According to DFT (PBEsol), HfWCSi (R3m) has a density of states N(E) averaged over approximately E_F ± 0.2 eV of 0.413 states/eV per atom and a ⟨v_F⟩ of 3.900 10⁵ m/s.
According to DFT (PBEsol), YInB2N4 (Pmmm) has a density of states N(E) averaged over approximately E_F ± 0.2 eV of 0.380 states/eV per atom.
According to PBE+rVV10L, ordered Si1.5Ge0.5C (Cmc2_1) (under 4 GPa pressure) has a theoretical bandgap of 0.00 eV.
At the r2SCAN meta-GGA level, ordered Hf0.5Zr0.5N (P-6m2) (uniaxial [0001] strain of -3%) shows a cell volume per atom of 11.6 Å³/atom.
According to rev-vdW-DF2, B2NP (P3m1) has a cell volume per atom of 10.7 Å³/atom.
At the SevenNet-0 (machine-learned potential) level, RbKAl2Br8 (Cmmm) shows a formation energy of -1.36 eV atom⁻¹.
According to DFT (PBEsol), RhCoPtAl3 (P4mm) has a density of states N(E) averaged over approximately E_F ± 0.2 eV of 0.448 states/eV per atom, a DOS spin polarization near E_F of 14.58 % and a maximum site-projected spin moment of 0.600 Bohr magnetons.
According to HSE06 hybrid DFT, InAl2P2Sb (P3m1) has a theoretical minimum vertical band gap of 1.281 eV.
According to DFT (PBE), Cu2OSe (P-6m2) (under 6 GPa pressure) has a cell length a of 3.755 Å, a unit cell dimension c of 14.82 Å, a density ρ of 6.112 g cm⁻³ and a ⟨d_NN⟩ of 2.022 Å.
At the MACE-MPA-0 (machine-learned potential) level, a two-dimensional structure of SnWS4 shows a formation energy of -0.35 eV atom⁻¹.
According to r2SCAN meta-GGA, ordered TaMoGe0.5Si3.5 (Imm2) has a density ρ of 8.044 g cm⁻³, a ⟨d_NN⟩ of 2.647 Å, a cell length a of 4.604 Å, a unit-cell edge length b of 4.605 Å, a unit cell dimension c of 16.03 Å and a Mo-site bond length averaged over the 10 nearest neighbours of 2.663 Å.
According to r2SCAN meta-GGA, hexagonal PtSn has a cell volume per atom of 20.3 Å³/atom. Measurements on it find a volume of 19.91 Å³/atom (diffraction).
According to r2SCAN meta-GGA, NaNiOF2 (P-1) has a net magnetization of 0.00 Bohr magnetons per atom.
At the DFT (PBE) level, ordered In0.5Al1.5O3 (Pm) shows an orientationally averaged effective hole mass (harmonic average) of 2.993 m0.
At the LAK level, Hf2CS2 (I4/mmm) (remark: doubtful: it includes the strain energy of another functional's geometry) shows a formation energy of -1.05 eV atom⁻¹.
According to GFN1-xTB (tight binding), GaAl5P5N (Cm) has a cell volume per atom of 20.0 Å³/atom.
At the PET-MAD-S 1.6 (machine-learned potential) level, TlGaPAs (Pmm2) (uniaxial [001] strain of +1%) shows a lowest ω_opt(Γ) (< 0 if imaginary) of 51.96 cm^-1.
At the DFT (PBEsol) level, wurtzite cadmium(II) selenide (P6_3mc) shows an elastic constant C33 of 82.18 GPa, an elastic constant C44 of 12.68 GPa, an isotropic Poisson ratio (VRH) of 0.370, a longitudinal wave velocity of the polycrystalline aggregate of 3.574 km/s, a shear sound speed (polycrystalline) of 1.623 km/s and a Debye characteristic temperature from elastic data of 178.8 K. Experimentally, CdSe (P63mc) has a C33 of 84.3 GPa, a C44 of 13.2 GPa (at room temperature, on a single crystal), a Poisson's ratio of 0.37, a longitudinal speed of sound of 3.57 km/s (single crystal, low temperature, resonant Brillouin scattering), a transverse speed of sound of 1.54 km/s (300 K) and a Debye temperature of 181 K.
At the r2SCAN meta-GGA level, 10H-SiC (P3m1) (-1% uniaxial strain along [1-100]) shows a strain averaged over the two transverse directions of 0.138 %.
At the DFT (PBE) level, Ge4S2SeTe (Cm) (remark: doubtful: the gap is so narrow that the bands may be inverted) shows an orientationally averaged effective hole mass (harmonic average) of 0.409 m0.
At the DFT (PBE) level, PdCr2RuP4 (P-3m1) (biaxially strained by -2.4% in the (0001) plane) shows a cell volume per atom of 13.6 Å³/atom.
According to GW (G₀W₀@PBE), 2H-tungsten(IV) selenide (P6_3/mmc) (remark: doubtful) has a theoretical bandgap of 1.38 eV. When it is measured, the band gap is 1.2 eV (2H).
According to DFT (PBE), PdNi (R-3m) (uniaxial [11-20] strain of -0.5%) has a strain averaged over the two transverse directions of 0.157 %.
According to MACE-MPA-0 (machine-learned potential), L10 PdZn (P4/mmm) has a cell volume per atom of 14.5 Å³/atom. In the lab, it shows a volume of 14.06 Å³/atom (diffraction).
According to AM05, ZrTi2N3 (Immm) (biaxially strained by +1% in the (010) plane) has a density of states N(E) averaged over approximately E_F ± 0.2 eV of 0.422 states/eV per atom.
At the DFT (PBE) level, vacancy-ordered double perovskite cesium titanium(IV) chloride (under 6 GPa pressure) shows a theoretical bandgap of 2.14 eV. As measured, Cs2TiCl6 (Fm-3m) has an optical gap of 2.54 eV (film, optical absorption onset).
According to GW (G₀W₀@PBE), cubic barium metatitanate (Pm-3m) (uniaxial [111] strain of -1.2%) has a theoretical bandgap of 3.08 eV. In experiments on unstrained BaTiO3 (Pm-3m), the band gap is 3.41 eV (thermal gap from high-temperature equilibrium conductivity (above 600 C), conductivity minimum vs PO2).
According to DFT (PBE), a two-dimensional structure of diantimony trisulfide (Sb2S3) has a theoretical minimum vertical band gap of 1.050 eV.
According to HSE06@PBE, InGa2Al3P6 (Pm) (biaxially strained by +0.5% in the (010) plane) has a theoretical bandgap of 2.17 eV.
According to DFT-LDA, CoNiSi (F-43m) has a bulk modulus of 195 GPa.
At the HSE06@PBE level, YGaAl2N4 (C2/m) (under uniaxial strain of +1% in the [100] direction, other dimensions fixed) shows a theoretical bandgap of 3.08 eV.
At the DFT (PBEsol) level, CoPdGe2 (P2_1) (-3% biaxial strain in (001), no Poisson relaxation) shows a ⟨d_NN⟩ of 2.382 Å, a minimum first-shell distance around Pd of 2.433 Å and a longest Pd bond length in the first coordination shell of 2.943 Å.